First-principles data

Formula	Space group	System	lab value	Method	Volume [Å³ per atom]
LiBiTeO6	Imma	-	-	r²SCAN	15
ordered Ge2.5Si0.5N4	F-43m	-	-	PBE	10
rhombohedral Cr2S3	-	-	-	PBE	17
ordered Mg0.5Cd0.5Sn0.5Ge0.5O3	R3	+1% uniaxial strain along [1-100]	-	PET-MAD-S 1.6 (machine-learned potential)	11
KCr3O8	C2/m	spins alternating (010) planes	KCr3O8 (C2/m): volume = 14.89 Å³/atom (diffraction)	PBE	16
Ba2NdFe3O8	P4/mmm	-	-	PBE+U	14
InPS2Te2	C2	-3% biaxial strain in the (001) plane	-	PBE+D3(BJ)	28
ZnSc2S2Se2	Cmm2	-	-	SevenNet-0+D3(BJ) (machine-learned potential)	26
KScRu2O6	P4/mmm	-	-	PBE	12
InGaZnO4	R3m	-	-	LDA	11
ordered In0.5Al0.5Sb	P3m1	-0.5% biaxial strain in the (0001) plane	-	PET-OMAD-S (machine-learned potential)	32
MnSe2O6	P21/c	+1.5% uniaxial strain along [001]	-	PET-OMat-S (machine-learned potential)	15